First-principles data

[r2SCAN] SnO in P213: atomic volume = 18.2 Å^3/atom; vs experiment: SnO (P4/nmm): volume = 17.48 Å³/atom (diffraction)
[r2SCAN+D4] trigonal O6 Pt2 Rh3 in P3̄m1, #164: enthalpy of formation = -0.73 eV per atom
[r2SCAN+U] orthorhombic Al1 Cs1 O2 in Cmce, #64: atomic volume = 18.6 Å^3/atom; vs experiment: Al1 Cs1 O2 (Fd-3m): volume = 16.60 Å³/atom (diffraction)
[r2SCAN] ZnInGaAsPS in Cm: bulk modulus K = 70 GPa
[r2SCAN+rVV10] orthorhombic Cl4 Hg1 K2 in Cmmm, #65: enthalpy of formation = -1.65 eV per atom
[r2SCAN] orthorhombic O18 Pb2 Sn1 Sr3 Ti6 in Amm2, #38: net magnetic moment μ = 0.00 Bohr magnetons per atom
[r2SCAN] orthorhombic Ac2 O3 in Cmcm, #63: mass density = 9.04 g/cm3, energy relative to competing phases = 14 meV/atom, cohesive energy Ec = 6.69 eV per atom; vs experiment: Ac2 O3 (hexagonal, P-3m1): density = 9.19 g/cm³ (293 K)
[Boltzmann transport at a constant relaxation time (r2SCAN's bands fitted to HSE06's, with spin-orbit coupling)] tetragonal Bi1 Sb3 Zn2 in P4₁, #76, temperature: 900, bands: hse06: intrinsic (undoped) thermoelectric power at 900 K = -313 μV K⁻¹
[HSE06] CuPt-ordered InGaP2 in R3m: atomic volume = 23.0 Å^3/atom
[r2SCAN] monoclinic Ag1 Sc1 Te4 V2 in P2₁/m, #11, temperature: 300 (remark: without scattering by spins): largest eigenvalue of κ_lat (r2SCAN, phonon BTE, T = 300 K) = 0.91 W m-1 K-1, isotope-pure κph at T = 300 K, averaged over directions (BTE, r2SCAN) = 0.75 W m-1 K-1, r2SCAN-BTE κl ∥ a at 300 K = 0.77 W m-1 K-1, component of the lattice thermal conductivity tensor along b at 300 K (DFT-r2SCAN, BTE) = 0.91 W m-1 K-1, lattice thermal conductivity along the c axis at 300 K (BTE, r2SCAN) = 0.55 W m-1 K-1
[r2SCAN+U] monoclinic Bi3 Co2 Nb1 O9 in P2₁/c, #14: shear modulus = 53 GPa
[r2SCAN+rVV10, from the Fermi surface] monoclinic F7 Nb5 O8 in C2/m, #12: average Drude plasma frequency = 2.80 eV
[r2SCAN+rVV10] orthorhombic Al4 As2 S3 in Pca2₁, #29: shear modulus = 31 GPa, Young's modulus = 77 GPa
[r2SCAN] tetragonal Al4 Cd1 P4 S1 in I4̄, #82: bulk modulus K = 81 GPa
[HSE06] cubic H1 O1 Tm1 in F4̄3m, #216 (remark: 4f levels left out): theoretical min. direct gap = 5.66 eV, theoretical band gap including spin-orbit coupling = 5.08 eV
[r2SCAN] hexagonal B4 S1 Sc4 Si1 in P6̄m2, #187, (112̄2) slab: surface energy per unit area = 1.66 J/m^2
[r2SCAN with the coupling to phonons] cubic H8 Li6 Rh1 in Fm3̄m, #225: r2SCAN Sommerfeld coefficient = 4.13 mJ/(mol K²)
[HSE06] NaTa3Ir3CuSnGeSb2 in R3m: theoretical band-gap energy = 1.07 eV
[r2SCAN] cubic La1 Li1 Mg2 in F4̄3m, #216: enthalpy of formation = -0.09 eV per atom
[Meep, on r2SCAN] orthorhombic B4 Ca1 Re1 in Pbam, #55, gap: own: reticle-induced offset in best focus between two pitches = 5.5 nm, photomask dense-line image contrast = 97.0 %
[r2SCAN] TiNi4H in Cmmm: bulk modulus K = 213 GPa
[HSE06] Pb2ZrO6 in Pbcn: theoretical min. direct gap = 2.32 eV, mass density = 8.45 g/cm3, energy relative to competing phases = 28 meV/atom
[phonons at Γ and the response to a field (r2SCAN)] rhombohedral Bi1 Na1 Se1 Te1 in R3m, #160, temperature: 900, bands: hse06, carriers: holes, doping: 19: static dielectric constant used in AMSET = 46.2, ħω_po = 20 meV
[HSE06 with spin-orbit coupling where it matters, at 300 K] ScIn5S9 in P63cm, carriers: electrons: n-type DOS effective mass md* at the HSE06 level = 1.62 m₀
[phonons at Γ and the response to a field (r2SCAN)] tetragonal As4 Cd1 Ge2 Zn1 in I4̄, #82: static dielectric constant used in AMSET = 16.6, ħω_po = 29 meV
[r2SCAN+rVV10] Mg2SnAs2 in P-3m1: bulk modulus K = 57 GPa
[HSE06] layered perovskite Sr₂TiO₄: atomic volume = 13.5 Å^3/atom; vs experiment: volume = 13.58 Å³/atom (diffraction)
[r2SCAN] triclinic S11 Sb4 Sc4 Se1 in P1, #1, (11̄0) slab: surface energy per unit area = 0.46 J/m^2
[r2SCAN] Ti2SiC in P63/mmc, spin-orbit: if heavy: intrinsic (phonon-limited) resistivity along the easy transport direction at 300 K = 16.99 uOhm cm, resistivity anisotropy ρ_max/ρ_min = 1.12, phonon contribution to the resistivity at 77 K from Ziman's formula with the r2SCAN functional and any spin-orbit coupling (SOC) correction = 1.91 uOhm cm, temperature coefficient of the phonon-limited resistivity at 300 K (r2SCAN, with any spin-orbit correction) = 0.413 % per K, electron transport relaxation time τtr at 300 K (Drude model, r2SCAN, incl. any SOC correction) = 12.3 fs, plasma frequency (r2SCAN, with any SOC correction) = 4.74 eV
[r2SCAN+U, with HSE06's ε∞] monoclinic Al1 Ba1 F7 Mn1 in C2/c, #15: static εr = 11.4
[r2SCANh] ZnSnS2 in P63mc: theoretical band-gap energy = 1.53 eV
[r2SCAN+rVV10] Ac4As3 in I-43d: atomic volume = 31.4 Å^3/atom